Calculated properties

YInI6 (C2, #5), 2D slab, 2-layer-thick film; HSE06+D3; cleavage energy: 0.1 J m⁻²
CuSnBi (F-43m, #216), neutral Bi antisite on the Sn site (BiSn), 24-atom simulation cell, with respect to the elemental phases; r2SCAN; formation enthalpy: 0.2 eV
TiNbO4 (Pmma, #51); LDA; near-Fermi-level density of states (DOS, window half-width ≈ 0.4 eV): 0.581 states/eV per atom; maximum site-projected spin moment: 0.000 μB
Y3IrNi2Al3(10-10) (P-62m, #189), thickness t = 18.1 Å; BLYP; vacuum work function: 2.1 eV
tetragonal Nb4N3, Pb substitutional on Nb (PbNb) (5-fold site), 12.5% Pb substitution; PBEsol; lattice parameter a: 4.475 Å; lattice parameter c: 8.585 Å; average distance from the dopant site to its 5 nearest neighbors: 2.494 Å; change in average atomic volume: 5.266 %
TiTaNbCo9 (P4mm), neutral Ta vacancy, 48-atom cell, from the pure elements; r2SCAN (remark: doubtful: it includes the strain energy of another functional's geometry); formation enthalpy: 0.9 eV
Fe2Pd6Ag (C2/m, #12); PBEsol; total magnetic moment per atom: 0.9 μB/atom
Cs3MnCl5 (I4/mcm, #140); r2SCAN+rVV10; maximum site-projected spin moment: 4.384 μB
Be2CuGaTe4 (I-42m, #121), Pd substitutional on Cu (PdCu), substitution level 1/4; r2SCAN; lattice parameter a: 5.831 Å; lattice parameter c: 11.79 Å; average distance from the dopant site to its 4 nearest neighbors: 2.616 Å; change in average atomic volume: 0.349 %
LiO (P-6m2, #187); HSE06; cell volume per atom: 8 Å³ per atom; vs experiment: LiO (P63/mmc): volume = 8.37 Å³/atom (diffraction)
RhAl3 (P63/mmc, #194); HSE06; near-Fermi-level density of states (DOS, window half-width ≈ 0.2 eV): 0.150 states/eV per atom
Cd2Si2P3As (C2, #5); PBEsol (remark: doubtful); static dielectric constant κ: 14
beta-GaSe (P63/mmc), Ni substituting for Ga, 1 in 16; r2SCAN+rVV10 (remark: doubtful: the run may have ended in a false, metastable or unconverged electronic or spin state); substitution energy E_sub: 1.9 eV
Li2IrSi3(10-10) (P63/mmc, #194), thickness t = 8.6 Å; PBEsol; near-Fermi-level density of states (DOS, window half-width ≈ 0.2 eV): 0.312 states/eV per atom
Bi2Te2Se (P21/m), (010) surface, 8.7 Å film; r2SCAN (remark: doubtful: the cells may differ in a second way, such as a distortion that only some of them made, so their differences needn't come from the stated change); calculated smallest valence-to-conduction band gap at the same k-point: 0.914 eV; vs experiment: Bi2Te2Se (R-3m): band gap = 0.3 eV (n-type)
Ga6AlAs7 (R3, #146), neutral Ga vacancy (VGa) (site 2 of 2), calculated in a cell of 42 atoms; r2SCAN (remark: doubtful); cell spin magnetic moment: 0.000 μB; maximum site-projected spin moment: 0.000 μB